First-principles data

Within PBE, Y$_2$Ni$_2$In (No. 127) is found to have a theoretical E$_g$ sampled on the k-grid (possibly larger than the full-zone gap, set to 0 when less than 0.1 eV) of 0.00 eV.

Within r²SCAN, Hf$_2$Al$_3$C$_4$ (No. 194) (+5.4% shear strain between [0001] and [1-100]) is found to have a mean nearest-neighbour distance of 2.082 Å, a distance from aluminum to the closest atom in its first coordination shell of 1.918 Å and a maximum first-shell bond length around aluminum of 2.069 Å.

thortveitite-type Mg$_2$P$_2$O$_7$ (+1.6% biaxial strain in the (001) plane, other dimensions held) was studied in PBE0@PBE, where its theoretical lowest direct band-gap energy E$_{dir}$ equals 8.226 eV.

BaCaLuAsO$_6$ (No. 131) (+2% biaxial strain in the (001) plane) was studied in PBE+D3, where its theoretical lowest direct band-gap energy E$_{dir}$ equals 2.659 eV.

BaSn5 (P6/mmm) was studied in PBE (remark: doubtful), where its electronic DOS in a window of about ±0.2 eV centered on the Fermi energy equals 0.582 states/eV per atom.

BiNiO$_2$F$_2$ (No. 15) was studied in PBE+U, where its enthalpy of formation equals -1.78 eV/atom.

Fe$_4$Co (No. 69) (+3% uniaxial strain along [100]) was studied in PBEsol, where its degree of spin polarisation around E$_F$ equals 4.87 %, its largest atomic spin magnetic moment equals 2.396 μB, its energy relative to the unstrained structure equals 4.932 meV per atom and its stress along the uniaxial loading direction (positive for tension) equals 4.837 GPa.

In the lab, CO2 (solid, Pa-3) shows a refractive index of 1.41 (at 589 nm). Within PBE, CO$_2$ (No. 227) is found to have a lowest optical-branch frequency at the BZ center (negative for an imaginary mode) of -411.3 cm⁻¹, a one-third of the trace of the high-frequency dielectric tensor of 2.963, an orientationally averaged refractive index in the long-wavelength limit of 1.721 and a birefringence (n$_e$ − n$_o$) of 0.000.

As measured, RhFe (Pm-3m) has a Young's modulus of 170 GPa (measured Young's modulus). Within MACE-MPA-0 (machine-learned potential), B2 RhFe (No. 221) is found to have a G$_{VRH}$ of 59.65 GPa, a Young's modulus E in the Hill approximation of 162.6 GPa, an elastic stiffness c11 of 229.5 GPa, an elastic stiffness c12 of 182.5 GPa, an elastic stiffness c44 of 109.1 GPa and an isotropic Poisson ratio (VRH) of 0.363.

Within PBE, Fe$_2$Ni (No. 12) (+1% biaxial strain in the (001) plane) is found to have a net spin moment of 1.92 μ_B/atom.

LiIn$_3$ (No. 221) (on the lattice of YIn3) was studied in PBE, where its G$_{VRH}$ equals 8.20 GPa, its Young's modulus E in the Hill approximation equals 22.28 GPa, its elastic stiffness c11 equals 38.17 GPa, its elastic stiffness c12 equals 20.15 GPa, its elastic stiffness c44 equals 7.70 GPa and its isotropic Poisson ratio (VRH) equals 0.358.

MnSnBi (Fmmm) (-2.25% biaxial strain in the (010) plane, other dimensions held) was studied in WC, where its electronic DOS in a window of about ±0.2 eV centered on the Fermi energy equals 0.612 states/eV per atom, its degree of spin polarisation around E$_F$ equals -9.99 % and its largest atomic spin magnetic moment equals 3.056 μB.